Computed values

With PBEsol, we obtain for Ruddlesden-Popper Ba2SnO4 (at 1.5 GPa) a frequency of the lowest Γ-point optical mode (negative values denote imaginary frequencies) of 89.72 1/cm, a κl,avg (300 K) of 4.997 W/mK, a κL (⊥ c, 300 K) of 5.299 W/mK, a c-axis component of the lattice thermal conductivity tensor at 300 K of 4.391 W/mK and an average lattice thermal conductivity of the isotopically pure crystal at 300 K of 5.020 W/mK.

Calculations on cadmium thiogallate (CdGa2S4) with PBEsol yield a unit-cell edge length a of 5.517 Å, a cell length c of 10.18 Å, a D_calc of 4.073 g/cm^3, a mean nearest-neighbour distance of 2.319 Å, a minimum first-shell coordination distance d_min of Ga of 2.284 Å and a longest Ga bond length in the first coordination shell of 2.285 Å. Experimentally, it has a = 5.576, c = 10.074 Å (diffraction) and a density of 4.03 g/cm³ (defect chalcopyrite).

With PBEsol, we obtain for NiGa2 (No. 164) (remark: without LO-TO splitting) a top zone-centre optical mode of 246 1/cm.

With LDA, we obtain for TlBiS2 (No. 166) (at 2 GPa) an average volume per atom of 24 A^3/atom. As measured, TlBiS2 (R-3m) at ambient pressure has a volume of 26.59 Å³/atom (295 K, diffraction).

Calculations on α-AlF3 (No. 167) (+1.5% biaxial strain in the (0001) plane) with BLYP (remark: doubtful) yield an average volume per atom of 12 A^3/atom. Experiment gives unstrained AlF3 (R-3c) a volume of 10.90 Å³/atom (diffraction).

With LDA, we obtain for NiCoSi2 (No. 123) (remark: without LO-TO splitting) a top zone-centre optical mode of 403 1/cm.

With r2SCAN, we obtain for Ga3InN (No. 221) a density of states within about 0.2 eV of the Fermi energy of 0.458 states/eV per atom, a direction-averaged ωp of 5.939 eV and a direction-averaged ρλ of 10.16 10⁻¹⁶ Ω m².

With MACE-MPA-0 (machine-learned potential), we obtain for AlB2-type YB2 (No. 191) a frequency of the lowest Γ-point optical mode (negative values denote imaginary frequencies) of 324.0 1/cm.

Calculations on hcp Zn (No. 194) (at 5 GPa) with MACE-MPA-0 (machine-learned potential) (remark: doubtful: it relaxed to a cell whose proportions differ from the given one's by over 8%) yield an average volume per atom of 14 A^3/atom. As measured, Zn (P63/mmc) at ambient pressure has a volume of 15.21 Å³/atom (diffraction).

With MACE-MPA-0 (machine-learned potential), we obtain for TaMo2N3 (P-62m) (remark: without LO-TO splitting) a top zone-centre optical mode of 586 1/cm.

With vdW-DF-cx, we obtain for HfV2NbN4 (No. 187) a computed bandgap of 0.0 eV.

With PBEsol, we obtain for ZrTa2C3 (P-3m1) a density of states within about 0.2 eV of the Fermi energy of 0.288 states/eV per atom.

Calculations on YAl2 (Fd-3m) with PBEsol yield a D_calc of 3.988 g/cm^3, a mean nearest-neighbour distance of 2.919 Å, a unit-cell edge length a of 7.807 Å and an average nearest-neighbor distance at the 16-coordinate Y site of 3.273 Å. Experimentally, YAl2 (Fd-3m) has a density of 3.933 g/cm³ (X-ray density) and a = 7.864 Å (X-ray diffraction).

Calculations on calcite (CaCO3) with PBEsol yield a computed bandgap of 5.0 eV.

Calculations on Ta2RuAl (No. 139) with PBEsol (remark: without LO-TO splitting) yield a top zone-centre optical mode of 340 1/cm.

Calculations on Mg2Si (No. 225) (+2.4% uniaxial strain along [111], other dimensions held) with r2SCAN yield a mean nearest-neighbour distance of 2.749 Å, a minimum first-shell coordination distance d_min of Mg of 2.749 Å and a longest Mg bond length in the first coordination shell of 2.802 Å.

With MACE-MPA-0 (machine-learned potential), we obtain for LaPd2 (No. 191) a ΔHf of -0.8 eV atom⁻¹.

With PBE+rVV10L, we obtain for rock-salt CaTe (Fm-3m) (-1% biaxial strain in the (111) plane) an average volume per atom of 32 A^3/atom. When unstrained CaTe (Fm-3m) is measured, the volume is 31.93 Å³/atom (diffraction).

Calculations on scheelite-type NaO4I (No. 88) with HSEsol yield a computed bandgap of 3.8 eV.

With PBEsol, we obtain for CaGaSiH (No. 156) (+3% biaxial strain in the (0001) plane) an average volume per atom of 17 A^3/atom. In experiments on unstrained CaGaSiH (P3m1), the volume is 17.26 Å³/atom (diffraction).

Calculations on 2H-SnS2 (No. 164) (-3% biaxial strain in the (0001) plane) with PBE+D3 yield an average electron effective mass of 0.37 m_e.

Calculations on CsO3Cl (R3m) (on the lattice of RbO3Cl) with GW (G₀W₀@PBE) (remark: doubtful: the step to a band edge, which was taken from another method's bands, may not hold here) yield a computed minimum vertical band gap of 8.302 eV.

With PBEsol+SOC, we obtain for hexagonal Li3P (No. 194) a computed bandgap of 0.6 eV.

With EAM (force field), we obtain for CoCuAl2 (No. 225) a Hill-averaged shear modulus GH of 21.36 GPa, a VRH-averaged elastic modulus E of 58.88 GPa, a single-crystal elastic constant C11 of 82.93 GPa, a single-crystal elastic constant C12 of 79.39 GPa, a single-crystal elastic constant C44 of 62.93 GPa and a Poisson's ratio νH in the Hill approximation of 0.378.

With PBEsol, we obtain for WB2 (No. 166) an intrinsic resistivity at 300 K of 11 μΩ·cm. When WB2 (P63/mmc) is measured, the resistivity is 23.49 μΩ cm (polycrystal, 295 K, four-point probe).

Calculations on rock-salt CaSe (No. 225) (-1% biaxial strain in the (001) plane) with GW (G₀W₀@PBEsol) yield a computed minimum vertical band gap of 4.500 eV. In experiments on unstrained CaSe (Fm-3m), the smallest direct gap is 4.9 eV (at an unstated temperature).

With HSE06@PBE, we obtain for GaP (+1% biaxial strain in the (001) plane) a computed bandgap of 2.1 eV. As measured, unstrained GaP (F-43m) has a band gap of 2.26 eV (approximate).

Calculations on K3OI (No. 221) with PBEsol yield an average volume per atom of 29 A^3/atom. Experiment gives it a volume of 29.49 Å³/atom (diffraction).

Calculations on K2Te (Fm-3m) (+1% biaxial strain in the (001) plane) with PET-MAD-S 1.6 (machine-learned potential) yield a total energy per atom referenced to zero strain of 0.699 meV per atom and a ⟨σ∥⟩ (tension positive) of 0.258 GPa.

Calculations on Pd (+0.75% biaxial strain in the (001) plane) with PBEsol yield a phonon-limited basal-plane resistivity at 300 K of 8.274 μΩ·cm, a c-axis electron-phonon resistivity at 300 K of 8.514 μΩ·cm, an electron-phonon coupling constant λ of 0.348 and an electron MFP at 300 K of 7.441 nm. Measurements on unstrained Pd (Fm-3m) find a resistivity of 10.8 μΩ cm (293 K). Measurements on unstrained Pd (fcc, Fm-3m) find a resistivity of 10.5 μΩ cm (295 K).

With PBE, we obtain for Al3P2Sb (No. 119) (remark: doubtful) a hole effective mass mh* harmonically averaged over directions of 0.269 m_e.

Calculations on YSeH (No. 187) (+0.8% uniaxial strain along [11-20]) with PBEsol yield a longitudinal wave speed cL in a polycrystal of 5.588 km s⁻¹, a S-wave velocity of the polycrystalline material of 3.460 km s⁻¹ and a Debye temperature from elastic constants of 450.1 K.